Simulation summary

Crystal	Space group	Case	Theory	Remark	Mean atomic volume [Å3/atom]	observed
1T-hafnium disulphide	-	+2.4% [1-100] uniaxial strain	rev-vdW-DF2	-	22.3	-
MgMoS₄ (magnesium molybdenum sulfide)	P2/c, #13	-	LDA	-	19.3	-
AuIn₃As₂Te₂	P-4m2, #115	at 4 GPa	PBEsol	-	28.4	-
In2BiAs	I-42d	-	r2SCAN	-	33.1	-
stannite Ag₂ZnSiSe₄	-	-	r2SCAN	-	24.2	-
Al₄TiO₈ (aluminum titanium oxide)	C2/m, #12	-	PBEsol	-	10.2	-
layered perovskite strontium orthotitanate	-	(110) biaxial strain, ε = +1%	r2SCAN	-	13.9	unstrained Sr2TiO4 (I4/mmm): volume = 13.58 Å³/atom (diffraction)
ScSb₃S₆	R-3, #148	-	SevenNet-l3i5 (machine-learned potential)	-	26.7	-
molybdenum monocarbide	Cmcm, #63	-	LDA	-	10.5	-
Y₂AsO₂	I4/mmm, #139	-	r2SCAN	-	18.2	-
copper metaborate	C2/c, #15	-	PBEsol	not the ground state	8.0	CuB2O4 (I-42d): volume = 8.90 Å³/atom (diffraction)
ordered W₀.₂₅Mo₀.₇₅S₂	P-6m2, #187	-	vdW-DF3-opt1	-	17.8	-
intermetallic RhIn₂	P4/mmm, #123	-	PBEsol	-	20.8	-
Ti4AuZn	P4/mmm	-	vdW-DF3-opt2	-	16.3	-
NiAs-type AuSn	-	-	HSE06	-	23.0	volume = 22.35 Å³/atom (diffraction)
KHTe	P1, #1	-	GAM	doubtful	32.0	-
ordered Ge₀.₅Si₀.₅O₂	P2/c, #13	-	PBEsol	-	8.5	-
NaLiMgTe₂ (sodium lithium magnesium telluride)	P3m1, #156	-	r²SCAN+D3(BJ)	-	27.3	-
ScGaAl₂N₄ (scandium gallium aluminum nitride)	P3m1, #156	-	PET-OMat-S (machine-learned potential)	-	11.9	-
GaCuO₂ (gallium copper oxide)	C2/m, #12	-	vdW-DF-cx	-	11.2	GaCuO2 (R-3m): volume = 11.32 Å³/atom (diffraction)
AgI	P-3m1	-	HSE06+D3	-	33.5	AgI (P6mm): volume = 34.45 Å³/atom (diffraction)
zinc aluminum telluride	P4/nbm, #125	-	r2SCAN	-	30.0	-
Be2Zn3CdSe2S2Te2	P1	-	PET-MAD-S 1.6+D3(BJ) (machine-learned potential)	-	21.8	-
intermetallic LiYRhBi	F-43m, #216	-	r2SCAN	-	19.2	-